Simulation summary

## epsilon-gallium monoselenide
PBE+D3(BJ) results
Voigt–Reuss–Hill shear modulus: 19.47 GPa
polycrystalline Young's modulus (Hill): 48.27 GPa
c11: 92.43 GPa
c12: 25.01 GPa
c13: 11.31 GPa
expt.: C11 = 105 GPa (Brillouin scattering by Chiang et al.), C12 = 32.5 GPa (Brillouin scattering by Chiang et al.), C13 = 12 GPa (295 K, ultrasound)

## trigonal S (elemental sulfur) (space group P3_121)
DFT (PBE) results
Voigt–Reuss–Hill shear modulus: 3.61 GPa
polycrystalline Young's modulus (Hill): 9.05 GPa
c11: 1.74 GPa
c12: 0.69 GPa
c13: 0.87 GPa
expt.: S (Fddd): Young's modulus = 19.5 GPa; S (amorphous, glassy): shear modulus = 2.1 GPa (273 K)

## rhombohedral Nb2Mo2O11 (space group R-3m)
PBE+D3(BJ) results
Voigt–Reuss–Hill shear modulus: 27.36 GPa
polycrystalline Young's modulus (Hill): 68.87 GPa
c11: 145.5 GPa
c12: 63.62 GPa
c13: 25.62 GPa

## rhombohedral ZnGeN2 (zinc germanium dinitride) (space group R3m)
PET-OMat-S (machine-learned potential) results
Voigt–Reuss–Hill shear modulus: 78.09 GPa
polycrystalline Young's modulus (Hill): 198.0 GPa
c11: 265.7 GPa
c12: 95.64 GPa
c13: 66.73 GPa
c33: 288.0 GPa

## Ag2CuSn (space group P21/m)
PET-OMAD-S (machine-learned potential) results
Voigt–Reuss–Hill shear modulus: 27.67 GPa
polycrystalline Young's modulus (Hill): 76.01 GPa

## monoclinic YLaSi2O7 (space group C2)
SevenNet-0 (machine-learned potential) results
Voigt–Reuss–Hill shear modulus: 45.81 GPa
polycrystalline Young's modulus (Hill): 122.2 GPa
VRH Poisson's ratio: 0.334
longitudinal acoustic velocity (polycrystalline average): 6.583 km/s
isotropic aggregate VS: 3.289 km/s
Debye temperature from elastic constants: 454.6 K

## CoPt (space group Pm-3m)
EAM (force field) results
remark: doubtful: the cell is unstable against strain in DFT
Voigt–Reuss–Hill shear modulus: 40.95 GPa
polycrystalline Young's modulus (Hill): 116.0 GPa
c11: 245.6 GPa
c12: 226.7 GPa
c44: 95.85 GPa
expt.: CoPt (phase not stated): Young's modulus = 196.13 GPa (tempered after quenching, partly ordered)

## rhombohedral Al2PAs (space group R3m)
GFN1-xTB (tight binding) results
Voigt–Reuss–Hill shear modulus: 33.57 GPa
polycrystalline Young's modulus (Hill): 86.62 GPa
structural energy difference relative to the Cc form: 1.55 meV per atom

## tetragonal YAlN2 (space group P4/mmm), cell parameters taken from YScN2
SevenNet-0 (machine-learned potential) results
Voigt–Reuss–Hill shear modulus: 90.16 GPa
polycrystalline Young's modulus (Hill): 227.1 GPa
c11: 279.7 GPa
c12: 46.22 GPa
c13: 127.8 GPa
c33: 264.4 GPa

## monoclinic AuAg9InBi (space group Pm)
MACE-MPA-0 (machine-learned potential) results
Voigt–Reuss–Hill shear modulus: 17.23 GPa
polycrystalline Young's modulus (Hill): 47.79 GPa
VRH Poisson's ratio: 0.387
longitudinal acoustic velocity (polycrystalline average): 2.965 km/s
isotropic aggregate VS: 1.275 km/s
Debye temperature from elastic constants: 159.4 K

## rhombohedral SiSn (space group R-3m)
GFN1-xTB (tight binding) results
Voigt–Reuss–Hill shear modulus: 15.79 GPa
polycrystalline Young's modulus (Hill): 43.07 GPa
c11: 69.79 GPa
c12: 42.27 GPa
c13: 36.63 GPa
c33: 109.6 GPa

## trigonal Ti2W3CN4 (space group P3m1)
PET-MAD-S 1.6 (machine-learned potential) results
Voigt–Reuss–Hill shear modulus: 181.7 GPa
polycrystalline Young's modulus (Hill): 446.4 GPa
c11: 497.2 GPa
c12: 149.8 GPa
c13: 133.6 GPa
c33: 652.3 GPa

## Ga4As3P (space group P-43m)
PBE+D3(BJ) results
Voigt–Reuss–Hill shear modulus: 45.88 GPa
polycrystalline Young's modulus (Hill): 113.2 GPa
c11: 112.5 GPa
c12: 49.82 GPa
c44: 59.20 GPa

## tetragonal Ni5Li4Ga (space group P4/m)
PET-OMat-S (machine-learned potential) results
Voigt–Reuss–Hill shear modulus: 36.07 GPa
polycrystalline Young's modulus (Hill): 94.97 GPa
c11: 141.0 GPa
c12: 43.13 GPa
c13: 78.91 GPa
c33: 93.96 GPa

## cubic LuIn3 (space group Pm-3m), cell parameters taken from LaIn3
DFT (PBEsol) results
Voigt–Reuss–Hill shear modulus: 14.07 GPa
polycrystalline Young's modulus (Hill): 36.94 GPa
c11: 53.14 GPa
c12: 22.70 GPa
c44: 13.35 GPa
VRH Poisson's ratio: 0.313

## rhombohedral CuZnO2 (space group R3m)
MACE-MPA-0 (machine-learned potential) results
Voigt–Reuss–Hill shear modulus: 23.04 GPa
polycrystalline Young's modulus (Hill): 64.95 GPa
c11: 171.2 GPa
c12: 106.5 GPa
c13: 84.22 GPa
c33: 182.0 GPa

## YSe (space group Fm-3m), on the lattice of YS
PET-OMat-S (machine-learned potential) results
Voigt–Reuss–Hill shear modulus: 29.12 GPa
polycrystalline Young's modulus (Hill): 81.38 GPa
c11: 322.3 GPa
c12: 36.94 GPa
c44: 0.52 GPa

## rhombohedral Ga4AlPAs4 (space group R3m)
SevenNet-0+D3(BJ) (machine-learned potential) results
Voigt–Reuss–Hill shear modulus: 28.61 GPa
polycrystalline Young's modulus (Hill): 75.45 GPa
c11: 110.4 GPa
c12: 50.35 GPa
c13: 45.87 GPa
c33: 118.7 GPa

## KLuF4 (space group R-3m)
PET-MAD-S 1.6 (machine-learned potential) results
Voigt–Reuss–Hill shear modulus: 30.75 GPa
polycrystalline Young's modulus (Hill): 78.68 GPa
c11: 111.3 GPa
c12: 53.52 GPa
c13: 32.54 GPa
c33: 85.74 GPa

## tetragonal Mg2PbSbBr3 (space group P4/mmm)
PET-OMat-S (machine-learned potential) results
Voigt–Reuss–Hill shear modulus: 18.45 GPa
polycrystalline Young's modulus (Hill): 46.18 GPa
c11: 84.90 GPa
c12: 19.10 GPa
c13: 9.91 GPa
c33: 46.02 GPa

## trigonal InGaAlP3 (space group P3m1)
PET-OMAD-S (machine-learned potential) results
Voigt–Reuss–Hill shear modulus: 36.50 GPa
polycrystalline Young's modulus (Hill): 94.02 GPa
c11: 129.1 GPa
c12: 48.89 GPa
c13: 41.50 GPa
c33: 142.9 GPa

## GeSi3 (space group P3m1)
GFN1-xTB (tight binding) results
Voigt–Reuss–Hill shear modulus: 41.11 GPa
polycrystalline Young's modulus (Hill): 105.5 GPa
c11: 143.3 GPa
c12: 55.19 GPa
c13: 42.31 GPa
c33: 162.2 GPa

## trigonal Hf6C5N (space group P-3m1)
SevenNet-0 (machine-learned potential) results
Voigt–Reuss–Hill shear modulus: 140.4 GPa
polycrystalline Young's modulus (Hill): 355.5 GPa
c11: 431.9 GPa
c12: 153.2 GPa
c13: 174.3 GPa
c33: 411.9 GPa

## trigonal MgCaZnO3 (space group P3m1)
MACE-MPA-0 (machine-learned potential) results
Voigt–Reuss–Hill shear modulus: 13.44 GPa
polycrystalline Young's modulus (Hill): 38.43 GPa
c11: 135.7 GPa
c12: 75.37 GPa
c13: 57.74 GPa
c33: 169.6 GPa

## wurtzite cadmium(II) telluride (space group P6_3mc)
Stillinger-Weber (force field) results
Voigt–Reuss–Hill shear modulus: 19.95 GPa
polycrystalline Young's modulus (Hill): 51.76 GPa
c11: 70.59 GPa
c12: 30.35 GPa
c13: 26.96 GPa
c33: 74.00 GPa
expt.: CdTe (F-43m): shear modulus = 14 GPa (polycrystal, 298 K), Young's modulus = 38.4 GPa

## zinc-blende gallium(III) antimonide (space group F-43m)
rSCAN results
Voigt–Reuss–Hill shear modulus: 36.84 GPa
polycrystalline Young's modulus (Hill): 88.55 GPa
c11: 79.32 GPa
c12: 34.57 GPa
c44: 51.47 GPa
expt.: shear modulus = 34.2 GPa (isotropic average of measured elastic constants), Young's modulus = 85 GPa (polycrystal, 298 K), C11 = 88.5 GPa (single crystal, 298 K, adiabatic), C12 = 40.2 GPa, C44 = 43.3 GPa (zincblende, single crystal)

## GaAlAsSb (space group R3m)
PET-OMAD-S (machine-learned potential) results
Voigt–Reuss–Hill shear modulus: 30.20 GPa
polycrystalline Young's modulus (Hill): 76.45 GPa
c11: 97.06 GPa
c12: 31.59 GPa
c13: 30.76 GPa
c33: 109.2 GPa

## orthorhombic Ga2NP (space group Pmc2_1)
PET-MAD-S 1.6 (machine-learned potential) results
Voigt–Reuss–Hill shear modulus: 69.26 GPa
polycrystalline Young's modulus (Hill): 174.0 GPa
VRH Poisson's ratio: 0.256
empirical-model Hv: 10.46 GPa
longitudinal acoustic velocity (polycrystalline average): 6.515 km/s
isotropic aggregate VS: 3.730 km/s

## monoclinic LiPSe2 (space group C2/m)
DFT (PBE) results
Voigt–Reuss–Hill shear modulus: 12.36 GPa
polycrystalline Young's modulus (Hill): 30.04 GPa
structural energy difference relative to the Cc form: 25.68 meV per atom
VRH Poisson's ratio: 0.216
longitudinal acoustic velocity (polycrystalline average): 3.032 km/s
isotropic aggregate VS: 1.826 km/s

## monoclinic Pt3PdGeSi3 (space group Pm)
MACE-MPA-0 (machine-learned potential) results
Voigt–Reuss–Hill shear modulus: 60.54 GPa
polycrystalline Young's modulus (Hill): 162.2 GPa

## cubic perovskite lead metastannate (space group Pm-3m)
PW91 results
Voigt–Reuss–Hill shear modulus: 77.39 GPa
polycrystalline Young's modulus (Hill): 195.7 GPa
c11: 260.6 GPa
c12: 77.39 GPa
c44: 69.14 GPa

## GaAlAs2 (space group P3m1)
GFN1-xTB (tight binding) results
Voigt–Reuss–Hill shear modulus: 29.42 GPa
polycrystalline Young's modulus (Hill): 76.10 GPa
c11: 104.6 GPa
c12: 46.39 GPa
c13: 31.64 GPa
c33: 124.1 GPa